Simulation summary

* RhVO4 (Pnc2), gap: G0W0, wavelength: 365, period: 100, width: 30, height: 150: r2SCAN+U with the gap of G0W0@r2SCAN, with independent particles film's refractive index n at 365 nm 2.56, film's extinction coefficient k at 365 nm 1.06
* HgCdSbP3 (P41): r2SCAN density 5.60 g/cm³, energy above competing phases 100 meV/atom, cohesive energy 2.38 eV/atom
* Hf4Si3AsTe4 (P-42m): r2SCAN phonon-limited resistivity at 300 K along the best direction in r2SCAN 12.12 μΩ cm, ratio of the highest to the lowest resistivity by direction in r2SCAN 22.67, phonon-limited resistivity at 77 K by Ziman's formula in r2SCAN 2.24 μΩ cm, rise of the phonon-limited resistivity with temperature at 300 K in r2SCAN 0.387 % per K, Drude lifetime of the electrons at 300 K in r2SCAN 24.5 fs, plasma energy in r2SCAN 3.35 eV
* ZnPtO3 (R3c), (0001) surface: r2SCAN (remark: may be polar) surface energy 1.7 J/m²
* Si2Te3 (P-31m): Eliashberg theory (on r2SCAN's linear response, with PBEsol's spin-orbit correction) Sommerfeld coefficient γ in r2SCAN, with any correction for spin-orbit coupling 12.17 mJ/(mol K²), superconducting temperature by anisotropic Eliashberg theory in r2SCAN, with any correction for spin-orbit coupling 4.3 K, electron-phonon coupling λ 0.77, superconducting temperature by isotropic Eliashberg theory 3.9 K, London penetration depth without defects in r2SCAN, with any correction for spin-orbit coupling 117 nm, coherence length without defects in r2SCAN, with any correction for spin-orbit coupling 60 nm
* ScTi4N5 (I4/mmm): r2SCAN phonon-limited resistivity at 300 K along the best direction in r2SCAN 22.62 μΩ cm, ratio of the highest to the lowest resistivity by direction in r2SCAN 1.07, phonon-limited resistivity at 77 K by Ziman's formula in r2SCAN 2.01 μΩ cm, rise of the phonon-limited resistivity with temperature at 300 K in r2SCAN 0.428 % per K, Drude lifetime of the electrons at 300 K in r2SCAN 4.9 fs, plasma energy in r2SCAN 6.51 eV
* AlSiCN (P3m1), temperature: 300: Boltzmann equation in r2SCAN mean lattice thermal conductivity in r2SCAN at 300 K 294.9 W/(m K), lattice thermal conductivity in its worst direction at 300 K by the Boltzmann equation in r2SCAN 233.46 W/(m K), ratio of the best direction's lattice thermal conductivity to the worst's at 300 K by the Boltzmann equation in r2SCAN 1.39, mean width of the phonons, as a share of their frequency, at 300 K by the Boltzmann equation in r2SCAN 0.18 %, share of the lattice thermal conductivity that is tunnelling between modes at 300 K by the Boltzmann equation in r2SCAN 0.03 %
* MgCdSi2As4 (I-4): r2SCAN shear modulus 34 GPa, Young's modulus 86 GPa
* cubic BN, temperature: 300, grain: 20: r2SCAN lattice thermal conductivity along c at 300 K by the Boltzmann equation in r2SCAN 849.81 W/(m K); vs experiment: thermal conductivity = 748 W/(m K) (cubic, 300 K)
* Mn4B4H (Pmm2): r2SCAN (remark: the magnetic order is undecided) magnetic moment 1.0 μB per atom
* copper oxide (CuO) (Pbam), temperature: 300: HSE06 (remark: without scattering by spins) lattice thermal conductivity in its best direction at 300 K by the Boltzmann equation in HSE06 56.61 W/(m K), mean lattice thermal conductivity with one isotope of each element at 300 K by the Boltzmann equation in HSE06 29.42 W/(m K), lattice thermal conductivity along a at 300 K by the Boltzmann equation in HSE06 13.19 W/(m K), lattice thermal conductivity along b at 300 K by the Boltzmann equation in HSE06 16.28 W/(m K), lattice thermal conductivity along c at 300 K by the Boltzmann equation in HSE06 56.61 W/(m K); vs experiment: CuO (C2/c): thermal conductivity = 17.7 W/(m K) (ceramic, 310.9 K)
* MgAl3NOF12 (Pmm2): HSE06 calculated band gap 5.5 eV
* silver arsenide (AgAs2) (Pca2_1): r2SCAN lattice thermal conductivity in its best direction at 300 K by the Boltzmann equation in r2SCAN 0.83 W/(m K)
* fluorite TiO2 (Fm-3m), (331) surface: r2SCAN (remark: perhaps lowered by a distortion) surface energy 0.7 J/m²; vs experiment: TiO2 (rutile, P42/mnm): mean surface energy = 2.2 J/m² (calorimetry)
* Fe-Al compound Fe4Al3 (I4/mmm): r2SCAN bulk modulus 142 GPa
* Cu5Zn3Al3 (P3m1): r2SCAN density 6.70 g/cm³, energy above competing phases 17 meV/atom, cohesive energy 3.32 eV/atom, states at Fermi level 0.21 per eV per atom
* VO (Pmmn), temperature: 300: Boltzmann equation in r2SCAN+U mean width of the phonons, as a share of their frequency, at 300 K by the Boltzmann equation in r2SCAN+U 0.50 %, share of the lattice thermal conductivity that is tunnelling between modes at 300 K by the Boltzmann equation in r2SCAN+U 0.00 %
* Co-Pt compound CoPt (Pmma): r2SCAN calculated band gap 0.0 eV; vs experiment: CoPt (phase not stated): band gap = 0 eV (metallic, no gap)
* aluminum hafnium sulfide (AlHf3S6) (C2/m): r2SCAN+rVV10 magnetic moment 0.0 μB per atom
* Li3Sr2NbP4 (P-3m1): HSE06 magnetic moment 0.0 μB per atom
* SrSmNiO4 (I4mm): r2SCAN density 6.93 g/cm³, states at Fermi level 0.079 per eV per atom
* ZnSnO2F2 (Pmma): r2SCAN calculated band gap 2.5 eV
* lithium cobalt silicide (Li3Co4Si8) (Pm-3m), spin-orbit: if heavy: r2SCAN resistivity at 300 K of a square wire 8 nm wide in r2SCAN, with any correction for spin-orbit coupling 34.7 μΩ cm
* MgBe4Se5 (I-4), temperature: 300: Boltzmann equation in r2SCAN+rVV10 mean lattice thermal conductivity at 300 K by the Boltzmann equation in r2SCAN 28.64 W/(m K), lattice thermal conductivity in r2SCAN with dispersion forces at 300 K in the worst direction 28.1 W/(m K), ratio of the best direction's lattice thermal conductivity to the worst's at 300 K by the Boltzmann equation in r2SCAN 1.03, mean width of the phonons, as a share of their frequency, at 300 K by the Boltzmann equation in r2SCAN 0.48 %, share of the lattice thermal conductivity that is tunnelling between modes at 300 K by the Boltzmann equation in r2SCAN 0.47 %
* rhenium boride (ReB3) (P-3m1), (11-20) surface: r2SCAN work function 5.1 eV
* Ba2PN3 (Cmce): HSE06 calculated band gap 2.5 eV
* rubidium nickel phosphide (RbNi2P2) (I4/mmm): r2SCAN spin polarisation of the current, negative for the minority spin 0.00 %, lowest plasma frequency of any direction 0.92 eV, highest plasma frequency of any direction 5.79 eV, resistivity times mean free path 13.7 10⁻¹⁶ Ω m², resistivity times mean free path, along the best axis 9.2 10⁻¹⁶ Ω m², resistivity times mean free path, along the worst axis 371.2 10⁻¹⁶ Ω m²
* BaPrCuS3 (Cmcm), (130) surface: r2SCAN+rVV10 surface energy 0.6 J/m²
* Mg-Bi compound MgBi2 (R-3m): r2SCAN+rVV10 volume 31 Å³ per atom
* molybdenum oxide (MoO3) (P2_12_12_1): HSE06 calculated band gap 3.6 eV; vs experiment: MoO3 (orthorhombic alpha-MoO3, Pnma): band gap = 3.2 eV
* Ti6Si2N (P-62m): PBEsol formation energy -0.8 eV per atom
* cesium cadmium titanium oxide (Cs2CdTiO4) (I-4): r2SCAN volume 20 Å³ per atom